DFT results

r2SCAN meta-GGA run on GaAl4AsSb4 in Imm2, orthorhombic, at p = 4 GPa finished: atomic volume = 26.4 Å^3/atom
r2SCAN meta-GGA run on Hf3Sn in P63/mmc finished: atomic volume = 21.4 Å^3/atom
HSE06 hybrid DFT run on In2O in Fd-3m finished: atomic volume = 60.0 Å^3/atom
r2SCAN meta-GGA run on Na3AsS4 in I-43m finished: atomic volume = 21.9 Å^3/atom
DFT (PBEsol) run on CdFe2O4 in Imma, orthorhombic finished: atomic volume = 11.3 Å^3/atom
PET-OMat-S (machine-learned potential) run on Rh4NiCu5 in P3m1, -1% biaxial strain in the (0001) plane finished: atomic volume = 12.7 Å^3/atom
r2SCAN meta-GGA run on SrFeRuO6 in P-31m, trigonal finished: atomic volume = 13.1 Å^3/atom
DFT (PBEsol) run on Rh5Co in P-3m1, +1% biaxial strain in the (0001) plane finished: atomic volume = 13.3 Å^3/atom
HSE06 hybrid DFT run on TaMnPtRh in I-4m2, tetragonal finished: atomic volume = 15.3 Å^3/atom
DFT (PBEsol) run on Sn4C2TeSe in P-6m2, hexagonal, at p = 9 GPa finished: atomic volume = 18.1 Å^3/atom
WC run on antiperovskite Ca3SnO in Pm-3m, cubic, biaxial ε∥ = -0.75%, (110) plane finished: atomic volume = 21.6 Å^3/atom [expt.: unstrained Ca3SnO (Pm-3m): volume = 22.59 Å³/atom (diffraction)]
HSE06 hybrid DFT run on CaAl2Se2S2 in P-4, tetragonal finished: atomic volume = 25.3 Å^3/atom
PET-OMAD-S (machine-learned potential) run on ordered Ti0.5Zr0.5N in C2/m, monoclinic finished: atomic volume = 10.6 Å^3/atom
SCAN run on CuInSn in P4mm finished: atomic volume = 20.6 Å^3/atom
WC run on RuAl2 in I4/mmm, +1% uniaxial strain along [110] finished: atomic volume = 13.9 Å^3/atom
MACE-MPA-0 (machine-learned potential) run on Sr2IrH5 in I4mm, tetragonal finished: atomic volume = 14.1 Å^3/atom
SevenNet-l3i5+D3(BJ) (machine-learned potential) run on In5N2P2Sb in R3m, rhombohedral, at p = 2 GPa finished: atomic volume = 21.8 Å^3/atom
DFT (PBEsol) run on LaNa2BiS4 in P-1 finished: atomic volume = 24.1 Å^3/atom
MACE-MPA-0 (machine-learned potential) run on Bi3O4Cl in P4/mmm finished: atomic volume = 18.2 Å^3/atom [expt.: Bi3O4Cl (C2/c): volume = 18.66 Å³/atom (293 K, diffraction)]
HSE12 run on TiPt2Al5 in I4/mmm finished: atomic volume = 15.1 Å^3/atom
OFR2 run on HgZnSi2O6 in P3m1, trigonal finished: atomic volume = 10.5 Å^3/atom
SevenNet-0 (machine-learned potential) run on Ba2Sr2Se3Te in Pmmm, orthorhombic, biaxial ε∥ = -2%, (001) plane finished: atomic volume = 35.2 Å^3/atom
PET-MAD-S 1.6 (machine-learned potential) run on In2AlP2As in Cm, monoclinic finished: atomic volume = 24.7 Å^3/atom
r2SCAN meta-GGA run on Ca4Zn2N2BiSb in P4/mmm, P4/mmm order with 0% unlike pairs finished: atomic volume = 20.5 Å^3/atom